r²SCAN predicts that Au2O3 (Fdd2) has a volume of 13.2 Å³ per atom. In experiments on it, the volume is 12.95 Å³/atom (diffraction).
optB88-vdW predicts that CaLaAu2 (Fm-3m) has a volume of 25.2 Å³ per atom.
SevenNet-0 (machine-learned potential) gives Hg5Se4Te (R3m) (uniaxial strain ∥ [0001]: -1.2%) a volume of 31.9 Å³ per atom.
r2SCAN+D3(BJ) predicts that VInO2 (R-3m) (remark: doubtful: the cells may be in different spin or electronic states, so their differences needn't come from the stated change) has a volume of 12.8 Å³ per atom.
PET-OMAD-S (machine-learned potential) predicts that KN3 (R-3m) has a volume of 20.3 Å³ per atom. Experiment gives KN3 (I4/mcm) a volume of 16.62 Å³/atom (diffraction).
GFN1-xTB (tight binding) predicts that GaAl2P3 (Immm) has a volume of 17.7 Å³ per atom.
r2SCAN+D3(BJ) gives SrHN (Cmcm) a volume of 14.7 Å³ per atom.
r²SCAN predicts that ZrNbVN3 (P-3m1) has a volume of 10.4 Å³ per atom.
HSE06+D3(BJ) predicts that ZrSn3SSe7 (P3m1) has a volume of 24.0 Å³ per atom.
PBEsol gives Ga3SbN2 (Cmc21) a volume of 15.5 Å³ per atom.
HSE06 predicts that Hf2ZnN (P63/mmc) (pressurized to 1.5 GPa) has a volume of 15.6 Å³ per atom.
r2SCAN+D3(BJ) predicts that BiGaSe2Te (P21/m) (pressurized to 3 GPa) has a volume of 25.8 Å³ per atom.
r2SCAN+rVV10 gives Ir2Cu2Pt (C2/m) a volume of 13.4 Å³ per atom.
PET-OMat-S (machine-learned potential) predicts that La2CoSi (R3m) has a volume of 28.3 Å³ per atom.
HSE06 predicts that Ag2SiTe3 (Cm) has a volume of 30.6 Å³ per atom.
PET-OMat-S (machine-learned potential) predicts that Cu2CdGeSSe3 (Cm) (pressurized to 2 GPa) has a volume of 22.2 Å³ per atom.
SevenNet-0 (machine-learned potential) predicts that LaLuCu2O2Te2 (P4mm) has a volume of 19.5 Å³ per atom.
PBEsol predicts that In4Ga2P5As (P3m1) has a volume of 24.1 Å³ per atom.
LAK predicts that CaInGeH (P3m1) has a volume of 21.6 Å³ per atom.
AM05+SOC gives HfS (P63/mmc) a volume of 16.4 Å³ per atom.
PBEsol gives InBN2 (P-4m2) (pressurized to 4.5 GPa) a volume of 9.7 Å³ per atom.
PBEsol predicts that ZnCdO2 (I-42d) (pressurized to 12 GPa) has a volume of 11.6 Å³ per atom.
PBEsol gives YCo3B2 (P6/mmm) (pressurized to 10 GPa) a volume of 10.1 Å³ per atom. Measurements on YCo3B2 (P6/mmm) at ambient pressure find a volume of 11.01 Å³/atom (diffraction).
MACE-MPA-0 (machine-learned potential) predicts that CaZn3Al (I4mm) (pressurized to 2 GPa) has a volume of 18.9 Å³ per atom.
r²SCAN predicts that In5GaAs3Sb3 (P3m1) has a volume of 30.9 Å³ per atom.
HSE06 gives Mg3BeSTe3 (R3m) a volume of 27.7 Å³ per atom.
PBEsol gives LiBrF2 (P63/mmc) a volume of 15.1 Å³ per atom.
HSE06+D3(BJ) predicts that BiAsSe (C2/m) (pressurized to 0.5 GPa) has a volume of 25.7 Å³ per atom.
LDA gives LaWN2 (P4/mmm) a volume of 13.8 Å³ per atom.
r²SCAN gives Mg5CdPt4Au2 (I4/mmm) (pressurized to 10 GPa) a volume of 15.3 Å³ per atom.
Hartree-Fock predicts that B7P2Bi3Sb2 (R3m) has a volume of 17.6 Å³ per atom.
r2SCAN+D3(BJ) gives Se2S (C2) (under biaxial strain of +0.5% in the (010) plane) (remark: doubtful: it relaxed to a cell whose proportions differ from the given one's by over 8%) a volume of 26.4 Å³ per atom.